[r2SCAN] rhombohedral LiPd2 (R-3m, #166): formation enthalpy = -0.26 eV per atom
[r2SCAN] Sr2CaOs9Pt3Sb36 (P-3): mass density = 9.22 g cm⁻³, signed distance to the hull of all other phases (positive above) = 0 meV per atom, cohesion energy = 4.00 eV per atom
[r2SCAN+rVV10] rhombohedral Mo2AsTe4 (R-3m, #166): B0 = 37 GPa
[r2SCAN] tetragonal CuSi2BAs4 (I-42m, #121): formation enthalpy = -0.07 eV per atom
[r2SCAN] D03 Fe3Ni, (111) surface: surface energy σ = 2.59 J m⁻²
[TASK] triclinic aluminum titanate (P-1, #2): TASK-calculated energy separation between the lowest direct gap and the fundamental gap = 0.16 eV
[r2SCAN] pyrochlore lanthanum hafnate (Fd-3m, #227): net spin moment = 0.00 Bohr magnetons per atom
[HSE06] monoclinic copper aluminum disulfide (P2_1, #4): computed minimum vertical gap between the valence and conduction bands = 3.20 eV, mass density = 3.35 g cm⁻³, signed distance to the hull of all other phases (positive above) = 40 meV per atom [experiment: CuAlS2 (chalcopyrite, I-42d): band gap 3.49 eV, density 3.47 g/cm³]
[r2SCAN+U] orthorhombic BaMo2O4 (Pnma, #62): net spin moment = 0.00 Bohr magnetons per atom
[r2SCAN] trigonal Mg10Ti4TaCO9N5 (P3m1, #156): formation enthalpy = -2.43 eV per atom
[r2SCAN] DyCuSi (P63/mmc): electrical resistivity due to phonon scattering at 300 K in the direction of highest conductivity, calculated with r²SCAN = 34.97 μΩ-cm, ratio of the largest to the smallest principal resistivity calculated with r2SCAN = 3.23, Ziman resistivity ρe-ph at T = 77 K (r²SCAN) = 6.76 μΩ-cm, r2SCAN relative temperature coefficient of the electron-phonon resistivity, d(ln ρ)/dT, at 300 K = 0.370 % per K, electron transport lifetime τtr at 300 K (Drude model, r2SCAN) = 12.5 fs, r2SCAN plasma frequency = 2.93 eV
[r2SCAN] ε-Cu15Si4: current spin polarization P (majority minus minority) = 0.00 %, lowest Drude plasma frequency in any crystal direction = 4.16 eV, intraband plasma frequency maximised over crystal directions = 4.16 eV, resistivity–mean free path product = 19.0 10⁻¹⁶ Ω m², resistivity × electron MFP, best axis = 19.0 10⁻¹⁶ Ω m², ρ × λ (worst-case axis) = 19.0 10⁻¹⁶ Ω m²
[HSE06] GaPO3ClF (P3): computed minimum vertical gap between the valence and conduction bands = 6.49 eV
[Boltzmann equation in PET-OMat, on a structure that the potential relaxed and DFT didn't] NiCo2P2O8 (P21/c), temperature: 300: MLIP-BTE ⟨κ_lat⟩ at 300 K = 4.10 W/m·K, phonon thermal conductivity in the direction of highest conductivity at 300 K from Boltzmann transport calculations with an ML potential = 5.11 W/m·K, Boltzmann-transport lattice thermal conductivity κl along the poorest-conducting direction at 300 K from a machine-learned force field = 2.99 W/m·K, lattice thermal conductivity anisotropy ratio κ_max/κ_min at 300 K (BTE, machine-learned potential) = 1.71, average lattice thermal conductivity without isotope scattering at 300 K from the Boltzmann transport equation with a machine-learned interatomic potential = 4.11 W/m·K, phonon ⟨Γ/ω⟩ at 300 K (MLIP, BTE) = 2.31 %
[r2SCAN] rhombohedral silver tantalate (R-3c, #167): mass density = 9.23 g cm⁻³, signed distance to the hull of all other phases (positive above) = -1 meV per atom, cohesion energy = 6.10 eV per atom [experiment: AgTaO3 (perovskite type): density 9.244 g/cm³ (X-ray cell volume)]
[r2SCAN] monoclinic Hf3ZrNb2Al2 (Pm, #6): minimum eigenvalue of the thermal expansion tensor at T = 300 K calculated with r2SCAN = 2.5 10⁻⁶/K, largest principal value of the r²SCAN thermal expansion tensor at 300 K = 11.8 10⁻⁶/K
[an optimally tuned hybrid (PBE-based)] rhombohedral Ag2TaNbO6 (R3, #146): tuned amount of Fock exchange in the short range = 42.5 %, ⟨r²⟩ − ⟨r⟩² of the Wannier function used for tuning = 0.72 Å²
[r2SCAN+U] triclinic Bi25FeO39 (P1, #1): formation enthalpy = -1.38 eV per atom [experiment: Bi25FeO39 (I23): formation enthalpy -7701 kJ/mol, or -1.228 eV/atom (298.15 K, solution calorimetry)]
[r2SCAN] tetragonal FeBe2Si3 (I4cm, #108): formation enthalpy = -0.03 eV per atom
[r2SCAN] Bi3S4Cl (P21/m), (101) surface (remark: perhaps lowered by a distortion): surface energy σ = 0.12 J m⁻²
[r2SCAN] cubic CuAl2S4 (Fd-3m, #227): ω_max(Γ) without LO-TO splitting = 414 1/cm
[r2SCAN+rVV10] triclinic TeSe (P1, #1): net spin moment = 0.00 Bohr magnetons per atom
[r2SCAN] Mg3Hf2TiPt6 (I4/mmm): formation enthalpy = -1.01 eV per atom
[r2SCAN] cubic magnesium sulfide (F-43m, #216): formation enthalpy = -1.65 eV per atom [experiment: MgS (Fm-3m): formation enthalpy -347 kJ/mol (298 K)]
[r2SCAN] monoclinic YCu3Sc2S6 (P2/m, #10): formation enthalpy = -1.52 eV per atom
[strained cells' stresses (r2SCAN)] WZ gallium arsenide, temperature: 300, bands: hse06, carriers: electrons, doping: 18: longitudinal modulus used as AMSET input = 134 GPa
[an optimally tuned hybrid with spin-orbit coupling] GaGe2Si2As (P3m1): computed band gap = 1.24 eV
[r2SCAN] orthorhombic Ni2WTe2 (Pnma, #62): B0 = 37 GPa
[HSE06] monoclinic Cs2HgZn2SnTe6 (C2/c, #15): computed band gap = 1.11 eV
[r2SCAN with the gap of HSE06, with independent particles] triclinic Ag4Cd4Ga3AlTe6Se6 (P1, #1): optical constant k of the film at 248 nm = 1.64
[r2SCAN] Rb2Pb2O3 (I213), temperature: 300: lattice contribution to the c-axis thermal conductivity at 300 K from Boltzmann transport theory at the r2SCAN level = 1.07 W/m·K
[r2SCAN] monoclinic CsNb3Se3 (P2_1/m, #11), (10-1) surface: E_vac − EF = 3.24 eV